Calculated properties

| formula | symmetry | case | functional | result | experiment |
|---|---|---|---|---|---|
| Tl<sub>2</sub>O | - | atomically thin sheet, ε<sub>biax</sub> = -3% in plane | PBE | E<sub>vac</sub> − E<sub>CBM</sub> 3.90 eV | - |
| ordered SnS<sub>1.75</sub>Se<sub>0.25</sub> | No. 8 | (100) biaxial strain, ε<sub>∥</sub> = +3%, ε<sub>⊥</sub> = 0 | PBE+D3(BJ) | harmonic mean of the directional hole effective masses 0.451 m₀; E(ε) − E(0) 18.19 meV per atom; average in-plane normal stress (+ tensile, − compressive) 4.031 GPa | - |
| TiS<sub>2</sub> | No. 164 | +1.5% uniaxial strain parallel to [11-20] | PBE+D3(BJ) | volume per atom 18.1 Å3/atom | unstrained TiS2 (P-3m1): volume = 18.96 Å³/atom (diffraction) |
| NbVN<sub>2</sub> | No. 187 | biaxially strained by +2% in the (11-20) plane | PBE | DOS at E<sub>F</sub> 0.296 states/eV per atom; mean Fermi velocity ⟨v<sub>F</sub>⟩ 2.973 10⁵ m/s; E(ε) − E(0) 15.14 meV per atom; average in-plane normal stress (+ tensile, − compressive) 12.31 GPa | - |